DFT results

| crystal | space group | case | method | result | lab value |
|---|---|---|---|---|---|
| molybdic anhydride-II | P2<sub>1</sub>/m, monoclinic | - | HSE06 | calculated min. direct gap 4.135 eV; median energy of optical excitations 7.120 eV | MoO3 (orthorhombic alpha-MoO3, Pnma): smallest direct gap 3.2 eV (nanostructure, diffuse reflectance spectroscopy) |
| BaSb<sub>3</sub> | P2<sub>1</sub>/c, monoclinic | - | LDA | calculated min. direct gap 0.420 eV | - |
| ZnAl<sub>2</sub>SnN<sub>4</sub> | Pm, monoclinic | +2% biaxial strain in the (001) plane | LDA | calculated min. direct gap 0.759 eV | - |
| Sb<sub>4</sub>N<sub>6</sub>O | Pnnm, orthorhombic | - | HSE06 | calculated min. direct gap 2.477 eV; Hill shear modulus 24.78 GPa; Hill Young's modulus E<sub>H</sub> 66.46 GPa; VRH Poisson's ratio 0.341; polycrystalline P-wave velocity 4.972 km s⁻¹; speed of sound (shear waves, polycrystal) 2.441 km s⁻¹ | - |
| zinc fluorozirconate | P-31c, trigonal | - | HSE06 | calculated min. direct gap 8.353 eV | - |
| BiAlF<sub>6</sub> | R-3, rhombohedral | - | DD-r2SCANH | calculated min. direct gap 9.399 eV; median energy of optical excitations 13.91 eV | - |
| Ba<sub>5</sub>Hf<sub>4</sub>O<sub>13</sub> | I4/mmm, tetragonal | +2% uniaxial strain along [001] | r2SCAN | calculated min. direct gap 4.314 eV | - |
| Rb<sub>2</sub>LiSbF<sub>6</sub> | Fm-3m, cubic | - | rVV10 | calculated min. direct gap 4.476 eV | - |
| LaGaN<sub>2</sub> | P3<sub>1</sub>21, trigonal | -1.2% uniaxial strain along [0001] | DD-r2SCANH | calculated min. direct gap 4.251 eV | - |
| wurtzite-derived Mg<sub>2</sub>SbN<sub>3</sub> | Cmc2<sub>1</sub>, orthorhombic | - | r2SCAN | calculated min. direct gap 1.965 eV | - |
| MgZn<sub>5</sub>S<sub>6</sub> | C222, orthorhombic | -2% uniaxial strain along [001] | PBEsol | calculated min. direct gap 2.200 eV | - |
| Al<sub>2</sub>Ga<sub>2</sub>SnO<sub>8</sub> | C2/m, monoclinic | - | GW (G₀W₀@r2SCAN) | calculated min. direct gap 5.432 eV | - |
| HgMg<sub>3</sub>Se<sub>3</sub>Te | P3m1, trigonal | - | HISS | calculated min. direct gap 1.587 eV | - |
| elemental silicon | C2/m, monoclinic | +3.6% biaxial strain in the (010) plane, other dimensions held | rMS-RPBEl | calculated min. direct gap 1.310 eV | unstrained Si (Fd-3m): smallest direct gap 3.4 eV (300 K) |
| Ba3Bi2 | R-3c | - | DD-r2SCANH | calculated min. direct gap 1.562 eV | - |
| Cd<sub>2</sub>Hg<sub>2</sub>STe<sub>3</sub> | P3m1, trigonal | +0.5% biaxial strain in the (0001) plane | HSE06 | calculated min. direct gap 0.260 eV; energy relative to the unstrained structure 0.374 meV atom⁻¹; average of the two in-plane principal stresses (tension taken as positive) 0.363 GPa | - |
| MgGa<sub>2</sub>SiN<sub>4</sub> | I-42m, tetragonal | - | DSH | calculated min. direct gap 4.918 eV | - |
| C<sub>6</sub>H<sub>12</sub>Se<sub>2</sub> | P-1, triclinic | - | rev-vdW-DF2 | calculated min. direct gap 1.879 eV | - |
| chalcopyrite copper aluminium ditelluride | - | -1.6% uniaxial strain along [100] | HSE06 | calculated min. direct gap 2.235 eV; energy relative to the unstrained structure 1.082 meV atom⁻¹; uniaxial stress (tension positive) -0.767 GPa | unstrained CuAlTe2 (I-42d): band gap 2.06 eV (approximate) |
| C2H6N4Se2 | P21/c | +0.5% biaxial strain in the (001) plane | LDA | calculated min. direct gap 1.286 eV | - |
| Pb3SrTa2O9 | P-3m1 | - | HSE06 | calculated min. direct gap 3.882 eV | - |
| Ag2Li2TiS4 | I-42m | +2% uniaxial strain along [001], other dimensions held | HSE06 | calculated min. direct gap 3.253 eV; median energy of optical excitations 5.964 eV | - |
| Ag<sub>4</sub>SeF<sub>2</sub> | I4/mmm, tetragonal | - | r2SCAN+D3(BJ) | calculated min. direct gap 2.203 eV | - |
| Sb2S3 | R-3c | at 0.5 GPa | HSEsol | calculated min. direct gap 1.684 eV; median energy of optical excitations 4.276 eV | Sb2S3 (Pnma) at ambient pressure: smallest direct gap 1.72 eV (single crystal, direct, optical absorption) |
| CdAsP | I2<sub>1</sub>2<sub>1</sub>2<sub>1</sub>, orthorhombic | - | r2SCAN | calculated min. direct gap 1.423 eV | - |
| stannite Cu2CdGeSe4 | I-42m | +2.4% uniaxial strain along [110], other dimensions held | HSE06 | calculated min. direct gap 0.773 eV | unstrained Cu2CdGeSe4 (α, stannite type, I-42m): band gap 1.2 eV |
| PF3 | P63 | at 4 GPa | DD-r2SCANH | calculated min. direct gap 10.26 eV | - |
| Ca<sub>5</sub>B<sub>3</sub>O<sub>9</sub>F | Cm, monoclinic | - | HSE06 | calculated min. direct gap 6.021 eV; median energy of optical excitations 12.40 eV | - |
| MgPdO<sub>3</sub> | P6<sub>3</sub>/mmc, hexagonal | - | r2SCANh | calculated min. direct gap 2.788 eV | - |
| CsAgCdTe<sub>2</sub> | I-4m2, tetragonal | - | mTASK | calculated min. direct gap 2.216 eV | - |
| Pb<sub>4</sub>SnSe<sub>2</sub>Te<sub>3</sub> | R3m, rhombohedral | - | HSE06 | calculated min. direct gap 0.754 eV | - |
| MgZn<sub>5</sub>Se<sub>2</sub>Te<sub>4</sub> | P3m1, trigonal | +2.4% biaxial strain in the (0001) plane, other dimensions held | PBEsol | calculated min. direct gap 0.719 eV | - |